LaRhGe3 (I4mm) was studied in PBEsol (remark: without LO-TO splitting), where its top optical phonon equals 266 cm⁻¹. Experiment gives it a highest zone-centre phonon of 267.1 cm⁻¹ (body-centred tetragonal, non-centrosymmetric, single crystal, 10 K, Raman scattering).
Within HSE06, SiGe4C (P3m1) (at 1.5 GPa) is found to have a density of states within about 0.2 eV of the Fermi level of 0.057 states/eV per atom.
Au2O3 (Fdd2, orthorhombic) was studied in PBEsol, where its lowest optical phonon at the zone centre (negative if imaginary) equals 89.17 cm⁻¹, its mean lattice thermal conductivity at 300 K equals 33.06 W/(m K) and its mean lattice thermal conductivity at 300 K with a single isotope of each element equals 33.08 W/(m K).
Within LDA, MnRb2Cl4 (I4/mmm, tetragonal) is found to have a net moment of 0.00 μB per atom.
Within PBEsol, half-Heusler CoZrAs (+2.4% biaxial strain in the (001) plane, other dimensions held) is found to have a lowest optical phonon at the zone centre (negative if imaginary) of 196.5 cm⁻¹.
Within rVV10, Pt2TiS2Se4 (C2/m, monoclinic) is found to have a volume of 21.7 Å³ per atom.
Ir3Ti (R-3m, rhombohedral) was studied in LDA, where its volume equals 13.8 Å³ per atom. In the lab, Ir3Ti (Pm-3m) shows a volume of 14.36 Å³/atom (diffraction).
Rb3TlCl4 (I4/mmm) (+1.5% biaxial strain in the (100) plane) was studied in r2SCAN+SOC, where its energy relative to the unstrained cell equals 2.166 meV/atom and its mean in-plane stress, positive in tension equals 0.627 GPa.
Within r²SCAN, Pd2NiW3Ti6 (Immm, orthorhombic) is found to have a volume of 15.2 Å³ per atom.
Within r²SCAN, In3Ga2As5 (Imm2) (on the lattice of In3Ga2P5) is found to have a mean distance to the nearest neighbour of 2.427 Å and a mean distance from the As site to its 4 nearest neighbours of 2.481 Å.
insoluble anhydrite (CaSO4) (-1.6% uniaxial strain along [100]) was studied in PBEsol (remark: without LO-TO splitting), where its top optical phonon equals 1130 cm⁻¹. When unstrained CaSO4 (Cmcm) is measured, the highest zone-centre phonon is 1160 cm⁻¹ (Raman).
Within PBEsol, In3AlCu2Y6 (I4mm, tetragonal) (remark: without LO-TO splitting) is found to have a top optical phonon of 234 cm⁻¹.
Within PBE0-1/3, PbB2ZrS3O3 (P1) is found to have a calculated band gap of 4.64 eV.
Within HSE06, Bi4SrBa3Cs4 (I-42m, tetragonal) is found to have an energy of formation of -0.82 eV per atom.
GaAlPSb (Cc, monoclinic) was studied in LDA (remark: doubtful), where its mean electron mass equals 0.30 electron masses.
Within LDA, Cs2Al2Sb2S (C2/m) is found to have a hole mass (harmonic mean over directions) of 0.397 m_e.
Within LDA, BeK2GeTe4 (I-4, tetragonal) (+2% biaxial strain in the (001) plane) is found to have an energy relative to the unstrained cell of 3.827 meV/atom and a mean in-plane stress, positive in tension of 0.999 GPa.
Within rSCAN, SrLiP (P-6m2, hexagonal) is found to have a volume of 22.5 Å³ per atom.
ZnPtHfMg (F-43m, cubic) was studied in HSE12s, where its density of states within about 0.2 eV of the Fermi level equals 0.377 states/eV per atom, its mean Fermi velocity equals 5.127 10⁵ m/s, its shear modulus (Hill average) equals 51.89 GPa, its Young's modulus (Hill average) equals 137.2 GPa, its elastic constant C11 equals 164.9 GPa and its elastic constant C12 equals 110.9 GPa.
InGa3AsBi3 (Amm2, orthorhombic) (on the lattice of InAl3AsBi3) was studied in r²SCAN (remark: without LO-TO splitting), where its top optical phonon equals 214 cm⁻¹.
Within PBEsol, B2AsN (P-4m2, tetragonal) is found to have a lowest optical phonon at the zone centre (negative if imaginary) of 305.9 cm⁻¹.
Within MS-PBEl, Al5Ir3 (P2/m, monoclinic) is found to have a density of states within about 0.2 eV of the Fermi level of 0.345 states/eV per atom.
Mg2HgZn2O5 (R3m) (at 6 GPa) was studied in r²SCAN (remark: without LO-TO splitting), where its top optical phonon equals 653 cm⁻¹.
Within AK13, InTe (Immm) is found to have a calculated band gap of 0.00 eV. As measured, InTe (I4/mcm) has a band gap of 0.22 eV (polycrystal, optical absorption).